Computed values

SOGGA11 predicts that Co₂B (I4/mcm, no. 140) (+1% uniaxial deformation along [110], cell otherwise fixed) has a density of states within about 0.2 eV of the Fermi level of 1.165 states/eV per atom, a spin polarisation near the Fermi level of -52.43 %, a largest spin moment on one atom of 1.051 μB, an energy relative to the unstrained cell of 0.924 meV/atom and a uniaxial stress, positive in tension of 3.444 GPa. In the lab, unstrained Co2B (tetragonal I4/mcm) shows an ordered moment of 0.76 μB (for Co, magnetization). SCAN gives Zr₃TiSe (Pm-3m, no. 221) a density of states within about 0.2 eV of the Fermi level of 0.873 states/eV per atom. vdW-DF-cx predicts that Ru₃Ge (P6₃/mmc, no. 194) has a density of states within about 0.2 eV of the Fermi level of 1.510 states/eV per atom. EV93 gives Hf₂NbS₃Te₃ (P3m1, no. 156) a density of states within about 0.2 eV of the Fermi level of 0.503 states/eV per atom.